Computed values

crystal; symmetry; system; theory; remark; result; experiment
trigonal W4Se7Te; #156; (0001) biaxial strain, ε = -3.6%; PBE+D3(BJ); without LO-TO splitting; highest Γ-point phonon frequency 312 cm-1; -
orthorhombic BaSrZr2O6; #38; (100) biaxial strain, ε = -3%; HSE06@PBE; -; calculated energy band gap 5.08 eV; -
triclinic Cu2ZnSnS3Se; #1; +2.4% [010] uniaxial strain; PET-MAD-S 1.6 (machine-learned potential); -; V/N 20.7 Å³/atom; -
BiPb2TaO6; Pmm2; -; PBE; -; m_h* (harmonic average over directions) 1.280 m0; -
trigonal NbTa2O6; #164; (0001) biaxial strain, ε = -1.2%; CHGNet 0.3.0 (machine-learned potential); -; frequency of the lowest Γ-point optical mode (negative values denote imaginary frequencies) 85.03 cm-1; -
Pb2CdTe3; P-3m1; -; PBE; -; heat of formation -0.36 eV per atom; -
MgHfFe2Pt2; Imm2; -; PBE; -; maximum first-shell bond length around platinum 3.109 Å; -
tetragonal Zn4ZrP2As2; #123; -; LDA; -; heat of formation -0.25 eV per atom; -
rhombohedral NaLuS2 (sodium lutetium sulfide); #166; applied [1-100]–[11-20] shear of +2.4%; PBEsol+D3; without LO-TO splitting; highest Γ-point phonon frequency 293 cm-1; -
CuPt-ordered In2AsSb; -; -; LDA; -; V/N 30.7 Å³/atom; -
YGaN2; R-3m; -; WC; -; m_h* (harmonic average over directions) 0.683 m0; -
hexagonal In2PCl; #187; external pressure of 6 GPa; rev-vdW-DF2; -; "a 3.762 Å; c-axis length 16.62 Å; crystal density 4.827 g/cm^3; mean distance to the closest neighbouring atom 2.606 Å; shortest In–X distance (X in the first shell) 2.460 Å; maximum first-shell bond length around indium 2.752 Å"; -
monoclinic Zn5Cd3O8; #8; external pressure of 1 GPa; rev-vdW-DF2; -; V/N 13.6 Å³/atom; -
tetragonal MgCu2SnS4; #82; -0.75% [001] uniaxial strain; GLLB-SC; -; calculated energy band gap 1.48 eV; MgCu2SnS4 (I-4): band gap = 1.55 eV (film, optical absorption)
monoclinic SnSiO4; #5; +1.5% [010] uniaxial strain, lateral dimensions fixed; PBE; -; calculated energy band gap 2.41 eV; -
monoclinic GaAlB2N4; #8; (001) biaxial strain, ε = -1.2%; PBEsol; -; calculated energy band gap 3.79 eV; -